Electron-phonon coupling: theory against experiment

### LaPdIn (P-62m)
| source | value | notes |
|---|---|---|
| linear response in r2SCAN | 1.1 | calculated |
| experiment | 0.57 | polycrystal, by McMillan's formula, McMillan formula from Tc and calorimetric Debye temperature |
| experiment | 0.48 | polycrystal, by McMillan's formula, McMillan formula from Tc and calorimetric Debye temperature |

### hcp Mg (P63/mmc)
| source | value | notes |
|---|---|---|
| DFT-PBEsol | 0.239 | calculated |
| DFT (r2SCAN) | 0.23 | calculated |
| linear response in r2SCAN | 0.23 | calculated |
| experiment | 0.28 | point-contact (transport-like) lambda, free-electron model, point-contact spectroscopy |
| experiment | 0.35 | empirical, from tunnelling, Tc and specific heat |
| experiment | 0.29 | hcp, tunnelling, proximity tunnel effect |

### YRh4B4 (P42/nmc)
| source | value | notes |
|---|---|---|
| DFT (r2SCAN) | 1.04 | calculated |
| linear response in PBEsol | 1.02 | calculated |
| experiment | 0.69 | by McMillan's formula, from Tc and Debye temperature |

### Ag (Fm-3m)
| source | value | notes |
|---|---|---|
| DFT (r2SCAN) | 0.14 | calculated |
| DFT-PBEsol | 0.122 | calculated |
| experiment | 0.1 | empirical, from tunnelling, Tc and specific heat |
| experiment | 0.11 | tunnelling |
| experiment | 0.13 | recommended thermodynamic lambda |

### LaRhSn (P-62m)
| source | value | notes |
|---|---|---|
| Eliashberg theory (on r2SCAN's linear response, with PBEsol's spin-orbit correction) | 0.94 | calculated |
| PBEsol + SOC | 0.71 | calculated |
| DFT (r2SCAN) | 0.99 | calculated |
| experiment | 0.47 | single crystal, by McMillan's formula, McMillan formula with mu* = 0.10 |
| experiment | 0.57 | single crystal, by McMillan's formula, McMillan formula with mu* = 0.15 |

### Ti3Sb (Pm-3n)
| source | value | notes |
|---|---|---|
| linear response in PBEsol | 1.52 | calculated |
| experiment | 0.74 | polycrystal, by McMillan's formula, inverted McMillan formula from Tc and the Debye temperature |

### LaRhGe3 (I4mm)
| source | value | notes |
|---|---|---|
| DFT-PBEsol | 0.335 | calculated |
| DFT (r2SCAN) | 0.37 | calculated |
| experiment | 0.34 | body-centred tetragonal, non-centrosymmetric, single crystal, by McMillan's formula, specific heat with McMillan inversion |

### rock-salt LaSe
| source | value | notes |
|---|---|---|
| linear response in PBEsol | 0.36 | calculated |
| DFT-PBEsol | 0.372 | calculated |
| DFT (r2SCAN) | 0.459 | calculated |
| experiment | 0.42 | by McMillan's formula, quoted in Table S2 with specific-heat data |

### fcc Ir
| source | value | notes |
|---|---|---|
| DFT-PBEsol | 0.396 | calculated |
| PBEsol + SOC | 0.4 | calculated |
| DFT (r2SCAN) | 0.429 | calculated |
| experiment | 0.34 | by McMillan's formula, inverted McMillan formula from Tc and the Debye temperature |

### pyrite CuS2
| source | value | notes |
|---|---|---|
| linear response in r2SCAN | 0.51 | calculated |
| linear response in PBEsol | 0.49 | calculated |
| experiment | 0.47 | by McMillan's formula, from Tc and the Debye temperature |

### AlB2-type NbB2 (P6/mmm)
| source | value | notes |
|---|---|---|
| DFT-PBEsol | 0.685 | calculated |
| linear response in PBEsol | 0.69 | calculated |
| DFT (r2SCAN) | 0.801 | calculated |
| experiment | 0.36 | polycrystal, by McMillan's formula, McMillan formula from calorimetric Tc and Debye temperature |

### Os (P63/mmc)
| source | value | notes |
|---|---|---|
| PBEsol + SOC | 0.4 | calculated |
| DFT (r2SCAN) | 0.438 | calculated |
| DFT-PBEsol | 0.412 | calculated |
| experiment | 0.39 | by McMillan's formula, from Tc and Debye temperature, mu* = 0.13 |
| experiment | 0.4 | - |

### CaIrSi3 (I4mm)
| source | value | notes |
|---|---|---|
| Eliashberg theory (on r2SCAN's linear response, with PBEsol's spin-orbit correction) | 0.62 | calculated |
| DFT-PBEsol | 0.55 | calculated |
| DFT (r2SCAN) | 0.62 | calculated |
| experiment | 0.56 | noncentrosymmetric tetragonal, CeIrSi3 structure type, single crystal, by McMillan's formula, specific heat with McMillan inversion |

### LaPtSi (I41md)
| source | value | notes |
|---|---|---|
| linear response in PBEsol | 0.84 | calculated |
| experiment | 0.54 | polycrystal, by McMillan's formula, McMillan formula from Tc and Debye temperature |
| experiment | 0.61 | polycrystal, by McMillan's formula, from Tc and the calorimetric Debye temperature |
| experiment | 0.56 | polycrystal, by McMillan's formula, McMillan formula from Tc and Debye temperature |

### Be (P63/mmc)
| source | value | notes |
|---|---|---|
| DFT-PBEsol | 0.164 | calculated |
| DFT (r2SCAN) | 0.168 | calculated |
| experiment | 0.23 | by McMillan's formula |
| experiment | 0.24 | recommended thermodynamic lambda |

### LuGa3 (Pm-3m)
| source | value | notes |
|---|---|---|
| linear response in r2SCAN | 0.61 | calculated |
| DFT (r2SCAN) | 0.62 | calculated |
| linear response in PBEsol | 0.54 | calculated |
| experiment | 0.55 | cubic AuCu3-type, single crystal, by McMillan's formula, specific heat with McMillan inversion |